| crystal | symmetry | system | observed | theory | result |
|---|---|---|---|---|---|
| Al₁₅Ni₃Ge₄ | Im3̄m | - | - | r2SCAN | average volume per atom 16.7 Å³/atom |
| GaHo | Pm3̄m | - | - | r2SCAN | average volume per atom 22.0 Å³/atom |
| Ir₂Dy₂Li | Immm | - | - | r2SCAN | average volume per atom 19.6 Å³/atom |
| Sr3ZnV12O32 | Cm | - | - | r²SCAN+U | average volume per atom 13.6 Å³/atom |
| K2SnBr6 | P21/c | - | formation enthalpy -1214 kJ/mol (at 298 K, by solution calorimetry) | r2SCAN | enthalpy of formation -1.37 eV per atom |
| Hf₃ScN₄ | Pm3̄m | - | - | r2SCAN | elongation of the crystal's equilibrium form 1; ECS flatness 1; fraction of the Wulff shape covered by the predominant {hkl} family 100 %; area-averaged γ of the equilibrium crystal shape (ECS) 1.623 J/m²; E_form (5 nm NP) -1.833 eV per atom; equilibrium morphology sphericity 0.81 |
| SnPd₂Ca₂ | Fdd2 | - | - | r2SCAN | density 5.90 g/cm3; cohesive energy (E_coh) 3.94 eV per atom; N(EF) 0.203 per eV per atom |
| V₄CaO₈ | Cm | - | - | r²SCAN+U | average volume per atom 11.2 Å³/atom |
| Ti₄LiN₄ | I4/m | - | - | r2SCAN | average volume per atom 10.5 Å³/atom |
| cubic quadruple perovskite Mn₇SrO₁₂ | - | - | - | r2SCAN | maximum magnetic moment on an individual atom 3.37 μB; saturation magnetization 1.56 T; absolute spin polarisation at the Fermi level 100 % |
| SnCd₁₅Mg₈S₂₄ | P1 | - | - | r2SCAN | ε_elec from r2SCAN 4.91 |
| Na₂CS₃ (sodium trithiocarbonate) | C2/c | - | - | HSE06 | theoretical minimum direct energy gap 2.65 eV; density 1.92 g/cm3; E_hull (compound itself excluded from the hull) 110 meV atom⁻¹ |
| Ga₂TeSe₂ | I4₁md | V_Ga⁰ defect, Ga-rich | - | r²SCAN+rVV10 | energy of formation 2.96 eV |
| chalcopyrite lithium gallium telluride | - | - | band gap 2.31 eV (chalcopyrite) | DD-r²SCANH with spin-orbit coupling | theoretical VBM–CBM gap 2.57 eV |
| CaLaGe3 | Cmcm | - | - | r2SCAN | density 5.22 g/cm3; E_hull (compound itself excluded from the hull) 147 meV atom⁻¹; cohesive energy (E_coh) 4.15 eV per atom; N(EF) 0.40 per eV per atom |
| BaAlO(BO3) | P21/c | - | - | HSE06 | theoretical VBM–CBM gap 6.45 eV |
| Ge4Se3S | Pmn21 | - | - | r2SCAN | magnetic moment 0.00 μB/atom |
| GaCu₂Ba(0001) slab | R3̄m | - | - | r2SCAN | E_vac − EF 1.99 eV |
| LiFeO₂ (lithium iron(III) oxide) | P4₁2₁2 | - | LiFeO2 (cubic, Fm-3m): formation enthalpy -769 kJ/mol (298 K) | r²SCAN+U | enthalpy of formation -1.92 eV per atom |
| FeSi2 | Cmce | - | - | r2SCAN | elongation of the crystal's equilibrium form 1.027; ECS flatness 1.04; fraction of the Wulff shape covered by the predominant {hkl} family 35 %; area-averaged γ of the equilibrium crystal shape (ECS) 2.05 J/m²; E_form (5 nm NP) -0.079 eV per atom; equilibrium morphology sphericity 0.91 |
| ZnAgCa | C2/m | - | - | r2SCAN | magnetic moment 0.00 μB/atom |
| Hf3FeN | Cmcm | - | - | r2SCAN | density 12.94 g/cm3; E_hull (compound itself excluded from the hull) 30 meV atom⁻¹; cohesive energy (E_coh) 6.64 eV per atom; N(EF) 0.55 per eV per atom |
| GaTi₄C₂ | P6₃/mmc | - | - | r2SCAN | magnetic moment 0.00 μB/atom |
| half-Heusler SnPtZr | - | - | - | r²SCAN+rVV10 | enthalpy of formation -1.15 eV per atom |